First-principles data

| Compound | Space group | System | Method | Remark | Result | observed |
|---|---|---|---|---|---|---|
| CsCl-type CsI | Pm-3m | - | LDA | - | longitudinal sound speed 2.45 km/s; vT 1.41 km/s; Debye temperature 134 K | longitudinal speed of sound = 2.225 km/s (CsCl type, 286 K, Hill average from single-crystal constants, ultrasonic pulse), transverse speed of sound = 1.276 km/s (CsCl type, 286 K, Hill average of single-crystal elastic constants, ultrasonic pulse), Debye temperature = 115 K (from elastic constants) |
| orthorhombic Ag2GeS3 | Cmc21 | on the r2SCAN structure | CAM-B3LYP | - | calculated Eg 4.31 eV | optical gap = 2.04 eV (extrapolated as for an indirect gap, at an unstated temperature, by diffuse reflectance, on a polycrystalline sample) |
| Cs2NaBiCl6 | Fm-3m | on the r2SCAN+rVV10 structure | GLLB-SC | - | calculated Eg 6.05 eV | optical gap = 3.42 eV (UV-vis absorption) |
| calcite CaCO3 | R-3c | - | AM05 | - | K0 76 GPa | bulk modulus = 67 GPa (powder, synchrotron X-ray diffraction to 1.75 GPa) |
| SrBi2Nb2O9 | Cmc21 | - | HSE06, corrected for spin-orbit coupling | - | calculated Eg 3.79 eV | band gap = 3.43 eV (orthorhombic) |
| bromellite (BeO) | - | - | rVV10 | without LO-TO splitting | highest-frequency Γ mode without LO–TO splitting 866 cm^-1 | highest zone-centre phonon = 1097 cm⁻¹ (bromellite, Raman) |
| rock-salt VO | Fm-3m | - | RPBE | - | longitudinal sound speed 6.47 km/s; vT 3.17 km/s; Debye temperature 434 K | Debye temperature = 614 K |
| alpha-MnMoO4 | - | - | r²SCAN | in its own antiferromagnetic order | magnetic moment 0.00 μ_B/atom | - |
| rhombohedral Bi2Se3 | R-3m | - | rev-vdW-DF2 | - | elastic stiffness constant C33 38.0 GPa; elastic stiffness constant C44 23.2 GPa; elastic stiffness constant C66 29.5 GPa | - |
| marcasite FeTe2 | Pnnm | - | HSE06+D3 | - | magnetic moment 0.00 μ_B/atom | - |
| tetragonal FeGa3 | P42/mnm | - | RPBE | - | calculated Eg^dir 0.68 eV | - |
| LuNi2B2C | I4/mmm | - | rev-vdW-DF2 | - | magnetic moment 0.00 μ_B/atom | - |
| CsVO3 | Pbcm | on the r2SCAN structure | r²SCAN0 | - | calculated Eg^dir 5.78 eV | - |
| KSb | P21/c | - | GGA-PBE | - | volume 39.6 Å3/atom | volume = 37.95 Å³/atom (diffraction) |
| orthorhombic Ni2Si | - | - | PBE0 | - | E_f -0.58 eV per atom | formation enthalpy = -33.6 kcal/mol (δ, orthorhombic) |
| cubic Cs2AgBiCl6 | - | - | AM05 | - | K0 25 GPa | - |
| B2 CsCl | - | - | r²SCAN+rVV10 | - | longitudinal sound speed 3.06 km/s; vT 1.77 km/s; Debye temperature 181 K | longitudinal speed of sound = 2.839 km/s (CsCl structure, polycrystal, derived from elastic constants and density, VRH average), transverse speed of sound = 1.586 km/s (CsCl type, 298 K, Hill average from single-crystal constants, ultrasonic pulse), Debye temperature = 174 K (CsCl type, calorimetric) |
| Mn3O4 | I41/amd | - | r²SCAN | with HSE06's ε∞ | ω_max(Γ) with LO-TO splitting 708 cm^-1 | - |
| rock-salt LaTe | - | - | BLYP | - | K0 47 GPa | bulk modulus = 55 GPa |
| bcc Fe | Im-3m | - | GGA-PBE | - | longitudinal sound speed 6.18 km/s; vT 3.26 km/s; Debye temperature 481 K | longitudinal speed of sound = 5.95 km/s (polycrystal, 295 K), transverse speed of sound = 3240 m/s, or 3.24 km/s (298 K, Armco iron), Debye temperature = 453 K (calorimetric, heat capacity Debye fit) |
| marokite (CaMn2O4) | - | - | BLYP | - | m_spin(Mn) 3.01 Bohr magnetons | ordered moment = 3.6 μB (orthorhombic, for Mn, 4.2 K) |
| CePt | Cmcm | - | HSE06+D3 | - | magnetic moment 0.54 μ_B/atom | - |
| B2 ZrCo | Pm-3m | - | HSE | - | length of lattice vector a 3.242 Å | a = 3.196 Å (X-ray diffraction) |
| rutile TiO2 | P42/mnm | on the r2SCAN structure | DD-r²SCANH | - | calculated Eg^dir 3.45 eV | smallest direct gap = 3.2 eV (rutile) |
| MoSi2-type OsAl2 | - | - | revPBE | - | E_f -0.54 eV per atom | - |
| rutile ZnF2 | P42/mnm | - | LDA | - | electronic dielectric constant 2.63 | - |
| triclinic NbBr5 | P-1 | - | r²SCAN0 | - | E_f -1.08 eV per atom | NbBr5 (phase not stated): formation enthalpy = -131.53 kcal/mol (298 K) |
| fluorite-type SrCl2 | Fm-3m | - | LAK | - | volume 28.7 Å3/atom | volume = 28.30 Å³/atom (diffraction) |
| orthorhombic PbFeO(BO3) | Pnma | - | GGA-PBEsol | - | volume 12.1 Å3/atom | volume = 12.39 Å³/atom (293 K, diffraction) |
| tetragonal Pb2MnO4 | P-421c | - | B3LYP | - | E_f -1.51 eV per atom | - |
| HgF2 | Fm-3m | - | r²SCAN+rVV10, corrected for spin-orbit coupling | - | E_f -1.63 eV per atom | formation enthalpy = -400 kJ/mol (298 K) |
| BaPd(IO3)4 | P1 | on the r2SCAN structure | evGW0 | - | calculated Eg 4.60 eV | band gap = 1.97 eV (UV-vis diffuse reflectance) |